When InY3Al2N6 (indium yttrium aluminum nitride) (space group Cm) is calculated with HSE06@PBE, the calculated energy gap is 2.46 eV.
When W2GeSiO8 (space group Pmmm) is calculated with LDA (remark: doubtful), the D(E) averaged from about 0.4 eV below to about 0.4 eV above EF is 0.333 states/eV per atom.
When NbMo3N4 (space group P-6m2) (-2% biaxial strain in the (10-10) plane) is calculated with PBEsol, the calculated energy gap is 0.00 eV.
We ran PBEsol on LiMg2Mn3O8 (lithium magnesium manganese oxide) (space group R3m) (-1.2% biaxial strain in the (0001) plane) (remark: doubtful: the average over energy may be far from the value at the Fermi level itself, and can even change the other way) and found that its spin polarisation near the Fermi level is -91.71 %.
When CuPt-ordered GaAlAs2 (space group R3m) is calculated with PBE, the wavenumber of the lowest-lying optical phonon at the Brillouin zone centre (negative if imaginary) is 67.39 cm^-1.
When TiVCo2 intermetallic (space group Pmm2) (-1.2% biaxial strain in the (001) plane) is calculated with PBE, the lattice parameter a is 2.671 Å, the b-axis length is 4.102 Å, the c is 4.489 Å, the ρ is 7.314 g/cm³, the ⟨dNN⟩ is 2.474 Å and the shortest Ti–neighbor distance in the first coordination shell is 2.474 Å.
When Rb2PdC2 (rubidium palladium carbide) (space group P-3m1) is calculated with PET-OMAD-S (machine-learned potential), the bulk modulus B is 34 GPa.
We ran HSE06 on Li3NbO4 (space group Pnma) (on the lattice of Li3VO4) and found that its calculated min. direct gap is 7.014 eV.
We ran PBEsol on KLaCrO4 (potassium lanthanum chromium oxide) (space group I4mm) and found that its maximum site-projected spin moment is 1.871 Bohr magnetons.
We ran PBE on ordered TiSi0.5Ge0.5 (space group Pmmm) (-1.5% biaxial strain in the (001) plane) and found that its atomic volume is 15.3 A^3/atom.
When GaTlSSe (space group P3m1) (+1.5% biaxial strain in the (0001) plane) is calculated with PBE+D3(BJ), the atomic volume is 26.5 A^3/atom.
We ran PET-OMat-S (machine-learned potential) on rock-salt PbSe (space group Fm-3m) (+0.8% biaxial strain in the (001) plane) and found that its atomic volume is 30.5 A^3/atom. In experiments on unstrained PbSe (Fm-3m), the volume is 28.71 Å³/atom (diffraction).
When Pd5SiSn (space group R3m) is calculated with PET-MAD-S 1.6 (machine-learned potential), the E_form is -0.36 eV per atom.
We ran r2SCAN on CoNi2Fe3 intermetallic (space group P3m1) and found that its net magnetic moment μ is 1.93 μB/atom.
We ran PBEsol on Sc2AlIn3N6 (space group P1) and found that its atomic volume is 14.3 A^3/atom.
We ran PBE on ZnLaSbS (space group P4/nmm) (-4.5% biaxial strain in the (100) plane) (remark: doubtful) and found that its D(E) averaged from about 0.2 eV below to about 0.2 eV above EF is 0.112 states/eV per atom.
We ran SevenNet-0 (machine-learned potential) on Pb2ZrNbO6 (lead zirconium niobium oxide) (space group Fm-3m) and found that its atomic volume is 14.4 A^3/atom.
When ordered ZrGe0.5Si1.5 (space group C2/m) is calculated with PBEsol (remark: doubtful: it includes the strain energy of another functional's geometry), the E_form is -0.74 eV per atom.
We ran LDA on B4 MgS and found that its stiffness matrix element C33 is 85.87 GPa and its stiffness matrix element C44 is 18.67 GPa.
We ran PET-OMat-S (machine-learned potential) on TiCo3Al2 intermetallic (space group P-3m1) and found that its wavenumber of the lowest-lying optical phonon at the Brillouin zone centre (negative if imaginary) is 194.3 cm^-1.
When Cs2Pb2Cl5Br (space group Cmmm) is calculated with LDA, the calculated min. direct gap is 1.796 eV.
We ran SevenNet-0 (machine-learned potential) on YLuO3 (yttrium lutetium oxide) (space group R32) and found that its bulk modulus B is 148 GPa.
We ran LAK on BeAl intermetallic (space group P-6m2) (at 4 GPa) and found that its D(E) averaged from about 0.2 eV below to about 0.2 eV above EF is 0.360 states/eV per atom and its avg. Fermi velocity vF is 12.56 10⁵ m/s.
When SnOS (space group P213) (+2% uniaxial strain along [110]) is calculated with B3LYP (remark: doubtful: it includes the strain energy of another functional's geometry), the E(ε) − E(0) is -0.021 meV per atom.